{"formula": "Ce3GeO8", "sg": "I-42m, no. 121", "xc": "r2SCAN, of the electrons alone, at long wavelengths", "birefringence magnitude": 0.022, "refractive index": 2.533}
{"formula": "CaInO(BO3)", "sg": "Pnma", "xc": "r2SCAN, of the electrons alone, at long wavelengths", "birefringence magnitude": 0.047, "refractive index": 1.812}
{"formula": "CaLa2SnO6", "sg": "R-3", "xc": "r2SCANh, of the electrons alone, at long wavelengths", "birefringence magnitude": 0.075, "refractive index": 1.992}
{"formula": "zinc diazide", "sg": "C2, no. 5", "xc": "r2SCANh, of the electrons alone, at long wavelengths", "birefringence magnitude": 0.397, "refractive index": 1.680}
{"formula": "beta-magnesium molybdate", "observed": "refractive index = 1.83 (powder, at 589 nm, middle principal value, grain immersion in white light)", "xc": "r2SCAN, of the electrons alone, at long wavelengths", "birefringence magnitude": 0.029, "refractive index": 1.779}
{"formula": "BaClO2Sb", "sg": "Cmcm, no. 63", "xc": "r2SCANh, of the electrons alone, at long wavelengths", "birefringence magnitude": 0.134, "refractive index": 1.912}
{"formula": "B4O11Sc2Sr2", "sg": "P-1, no. 2", "xc": "r2SCAN0, of the electrons alone, at long wavelengths", "birefringence magnitude": 0.099, "refractive index": 1.711}
{"formula": "Se4SnTb2", "sg": "P2/m, no. 10", "xc": "HSE06, of the electrons alone, at long wavelengths", "birefringence magnitude": 0.133, "refractive index": 2.786}
{"formula": "Ag2MgSiTe4", "sg": "I-4, no. 82", "xc": "r2SCANh, of the electrons alone, at long wavelengths", "birefringence magnitude": 0.032, "refractive index": 2.689}
{"formula": "As4Ba3Ga2", "sg": "Pnma, no. 62", "xc": "HSEsol, of the electrons alone, at long wavelengths", "birefringence magnitude": 0.171, "refractive index": 3.076}
{"formula": "GaO3Rb3", "sg": "C2/m, no. 12", "xc": "r2SCANh, of the electrons alone, at long wavelengths", "birefringence magnitude": 0.058, "refractive index": 1.677}
{"formula": "olivine MgNiO4Si", "xc": "HSE06, on the structure from r2SCAN+U, of the electrons alone, at long wavelengths", "birefringence magnitude": 0.003, "refractive index": 1.764}
{"formula": "As4GeTe7", "sg": "P-3m1, no. 164", "xc": "r2SCAN, of the electrons alone, at long wavelengths", "birefringence magnitude": 2.132, "refractive index": 7.504}
{"formula": "CdMgP4Si2", "sg": "I-4, no. 82", "xc": "r2SCANh, of the electrons alone, at long wavelengths", "birefringence magnitude": 0.013, "refractive index": 2.863}
{"formula": "AgAlO4Si", "sg": "R3c, no. 161", "xc": "r2SCAN, of the electrons alone, at long wavelengths", "birefringence magnitude": 0.049, "refractive index": 1.505}
{"formula": "O5Tb2Ti", "sg": "Pnma, no. 62", "xc": "r2SCANh, of the electrons alone, at long wavelengths", "birefringence magnitude": 0.028, "refractive index": 1.995}